Simulation summary

- bcc iron [Im$\bar{3}$m]: DFT (PBEsol) density of states at the Fermi level 0.949 states/eV per atom, mean Fermi velocity 4.166 10⁵ m/s, spin polarisation near the Fermi level 48.09 %, largest spin moment on one atom 2.158 μB [expt.: ordered moment = 2.2 μB (for Fe, neutron scattering)]
- C1 N1 Zr2 [P4/mmm], uniaxial [100] strain of +0.75%: DFT (PBEsol) density of states at the Fermi level 0.242 states/eV per atom, mean Fermi velocity 8.000 10⁵ m/s, energy relative to the unstrained cell 0.881 meV/atom, uniaxial stress, positive in tension 3.088 GPa
- Ga1 Ge2 In1 Te5 [P3m1], under 1 GPa: rVV10 density of states at the Fermi level 0.385 states/eV per atom
- Mn2AsBr [P3m1], at 2 GPa: r²SCAN+rVV10 density of states at the Fermi level 0.303 states/eV per atom, mean Fermi velocity 2.032 10⁵ m/s, largest spin moment on one atom 3.947 μB
- Co1 Ir3 Sn4 [R3]: DFT (PBEsol) density of states at the Fermi level 0.201 states/eV per atom
- Ge5 Pb3 [Cm], fixed Sn$_{3}$Ge$_{5}$ cell: DFT (PBE) density of states at the Fermi level 0.187 states/eV per atom
- tantalum diselenide, 2D slab, fixed TaS$_{2}$ cell: DFT (PBE) density of states at the Fermi level 0.729 states/eV per atom
- Mo1 Se4 Ti1 [P$\bar{6}$m2], under 6 GPa: LDA (VWN) density of states at the Fermi level 0.282 states/eV per atom
- Au1 Cl6 Cs2 Sb1 [P4/mmm]: optB88-vdW (remark: doubtful) density of states at the Fermi level 0.180 states/eV per atom
- Ru1 Si2 [Fm$\bar{3}$m]: DFT (PBE) density of states at the Fermi level 0.909 states/eV per atom
- GaN [P-6m2]: DFT (PBE) density of states at the Fermi level 0.277 states/eV per atom, mean Fermi velocity 4.961 10⁵ m/s, energy relative to the wurtzite structure 946.9 meV/atom
- C1 Hf5 N4 [I4/m]: DFT (PBEsol) density of states at the Fermi level 0.246 states/eV per atom
- WVO4 [Cmmm]: revTPSS density of states at the Fermi level 0.295 states/eV per atom, spin polarisation near the Fermi level 67.13 %, largest spin moment on one atom 1.702 μB
- γ-TiCu [P4/nmm], -0.5% biaxial strain in the (100) plane: DFT (PBE) density of states at the Fermi level 0.614 states/eV per atom, mean Fermi velocity 3.887 10⁵ m/s
- Ag1 Mg1 Ti1 Tl1 [F$\bar{4}$3m], fixed MgHfAgTl cell: DFT (PBE) density of states at the Fermi level 0.737 states/eV per atom, mean Fermi velocity 2.477 10⁵ m/s, largest spin moment on one atom 0.000 μB
- C2 V1 Zr1 [P4/mmm]: DFT (PBEsol) density of states at the Fermi level 0.478 states/eV per atom, mean Fermi velocity 4.044 10⁵ m/s, shear modulus (Hill average) 183.2 GPa, Young's modulus (Hill average) 444.6 GPa, elastic constant C11 489.7 GPa, elastic constant C12 171.4 GPa
- Co2 Fe1 Ni3 [C2/m], under 10 GPa: DFT-LDA density of states at the Fermi level 1.195 states/eV per atom, spin polarisation near the Fermi level -66.06 %, largest spin moment on one atom 2.449 μB
- vanadium diselenide [P$\bar{3}$m1]: r2SCAN meta-GGA (remark: not the ground state; doubtful) density of states at the Fermi level 0.390 states/eV per atom, mean Fermi velocity 2.556 10⁵ m/s
- nickel monosulfide [Fm$\bar{3}$m], -0.5% equibiaxial strain in (001): WC (remark: doubtful: the result may have an error that comes from the set-up or the analysis) density of states at the Fermi level 0.634 states/eV per atom
- Ca1 Ga5 [F$\bar{4}$3m], under 1 GPa: DFT-LDA density of states at the Fermi level 0.595 states/eV per atom
- hcp aluminum: PW91 density of states at the Fermi level 0.419 states/eV per atom
- Ag3 Cu2 Ga1 Ni2 [Pmmm], under 3 GPa: DFT (PBEsol) density of states at the Fermi level 0.279 states/eV per atom
- BVO [P$\bar{4}$m2], under 10 GPa: WC (remark: doubtful: it relaxed to a cell whose proportions differ from the given one's by over 8%) density of states at the Fermi level 0.549 states/eV per atom
- B2 N5 Sc3 [C2/m]: DFT (PBE) density of states at the Fermi level 0.117 states/eV per atom